## YScSbAsO8 (I-4m2)
LDA results
remark: doubtful: it includes the strain energy of another functional's geometry
enthalpy of formation: -2.58 eV atom⁻¹

## Ga₂SiTe (I-42d)
PBEsol results
Debye temperature (elastic): 291.6 K

## ordered Ga₀.₇₅Al₀.₂₅P (Pmm2)
M06-SX results
computed energy gap: 2.28 eV

## CsY₂TlSe₄ (P-6m2), uniaxial strain ∥ [0001]: -1%
PBEsol results
computed lowest direct bandgap: 2.212 eV

## MgAgZn₂ (I4/mmm)
PBEsol results
softest optical mode frequency at q = 0 (negative if unstable): 117.3 cm^-1
300 K lattice-scattering resistivity in the basal plane: 5.758 μΩ·cm
phonon-limited resistivity along the c axis at 300 K: 10.48 μΩ·cm
electron-phonon mass enhancement parameter λ: 0.321
electronic mean free path at T = 300 K: 16.71 nm

## TaIrRhZn (I-4m2), uniaxial strain ∥ [001]: +0.75%
r2SCAN results
lattice parameter a: 4.090 Å
c-axis length: 7.024 Å
ρ_calc: 15.30 g/cm³
mean NN distance: 2.696 Å
shortest Rh–neighbor distance in the first coordination shell: 2.696 Å
distance from rhodium to the furthest atom in its first coordination sphere: 2.892 Å

## c-ZrO₂
r2SCAN results
volume per atom: 11.0 Å^3/atom
observed: volume = 10.99 Å³/atom (diffraction)

## Zn₃PtGa₄ (P4/mmm)
PET-OMat-S (machine-learned potential) results
remark: without LO-TO splitting
highest Γ-point phonon frequency: 164 cm^-1

## chalcopyrite CuAlS₂
HISS results
computed lowest direct bandgap: 3.628 eV
observed: band gap = 3.6 eV (chalcopyrite)

## Co₂LiSn (Fm-3m)
PBEsol results
B0: 143 GPa

## ScHf₄Cu (P4/mmm)
PBEsol results
resistivity ρ at 300 K: 85.9 μΩ·cm

## ordered SnS₁.₅Se₀.₅ (Pmn2₁)
SCAN+rVV10 results
volume per atom: 23.9 Å^3/atom

## RhCu₄ (I4/m)
HSE12s results
volume per atom: 12.4 Å^3/atom

## ordered In₀.₈₇₅Al₀.₁₂₅P (R3m)
PBE0-1/3 results
computed energy gap: 2.72 eV

## Hf₅Ag (P4/mmm)
TM results
volume per atom: 20.9 Å^3/atom

## Mg3Zn3S2Te3Se (Cm), -2% uniaxial strain along [010]
GAM results
E(ε) − E(0): 2.106 meV/atom
uniaxial normal stress (compression negative): -1.163 GPa

## ordered Mg₀.₅Cd₀.₂₅Zn₀.₂₅S (P3m1)
PBEsol results
volume per atom: 22.2 Å^3/atom

## BeCd₃TeS₃ (R3m)
PBEsol+D3 results
remark: without LO-TO splitting
highest Γ-point phonon frequency: 491 cm^-1

## RuPt (P4/mmm), +2.25% shear strain between [100] and [001]
GAM results
softest optical mode frequency at q = 0 (negative if unstable): 166.8 cm^-1

## Mg₃N₂ (P6₃/mmc), under biaxial strain of +3% in the (0001) plane, other dimensions fixed
r2SCAN results
E(ε) − E(0): 20.40 meV/atom
mean in-plane stress (negative in compression): 8.291 GPa

## tetragonal ZnP₂, biaxially strained by +2% in the (001) plane
r2SCAN results
computed lowest direct bandgap: 1.545 eV
observed: unstrained ZnP2 (P41212): smallest direct gap = 2.46 eV (optical spectra)

## SrHOI (P6₃mc), under biaxial strain of -3% in the (0001) plane, other dimensions fixed
PBEsol results
static relative permittivity: 7.3

## ordered Ba₃Al₀.₅Ga₀.₅O₅ (I-42m)
r2SCAN results
ρ_calc: 5.847 g/cm³
mean NN distance: 2.203 Å
lattice parameter a: 7.224 Å
c-axis length: 11.76 Å
Al–neighbour distance averaged over the 4 closest atoms: 1.766 Å
Ga–neighbour distance averaged over the 4 closest atoms: 1.845 Å

## α-Hf
PBEsol results
remark: without LO-TO splitting
highest Γ-point phonon frequency: 106 cm^-1